BaMnSb2 (I4/mmm): calculated and measured properties

Volume: expt.: 31.22 Å³/atom (diffraction) | calculated: SevenNet-l3i5 (machine-learned potential) 31.02 Å³/atom; MACE-MPA-0 (machine-learned potential) 30.77 Å³/atom; r²SCAN 30.99 Å³/atom; WC 29.03 Å³/atom; PET-OMat-S (machine-learned potential) 30.54 Å³/atom; GGA-PBE 30.51 Å³/atom; LDA 27.98 Å³/atom; r²SCAN+rVV10 30.36 Å³/atom; GGA-PBEsol 28.75 Å³/atom; CHGNet 0.3.0 (machine-learned potential) 30.56 Å³/atom; SevenNet-0 (machine-learned potential) 31.06 Å³/atom
Lattice constant c: expt.: 24.34 Å (diffraction) | calculated: GGA-PBE 24.55 Å; GGA-PBEsol 24.02 Å; r²SCAN 24.75 Å
Lattice constant a: expt.: 4.53 Å (diffraction) | calculated: GGA-PBE 4.46 Å; GGA-PBEsol 4.378 Å; r²SCAN 4.477 Å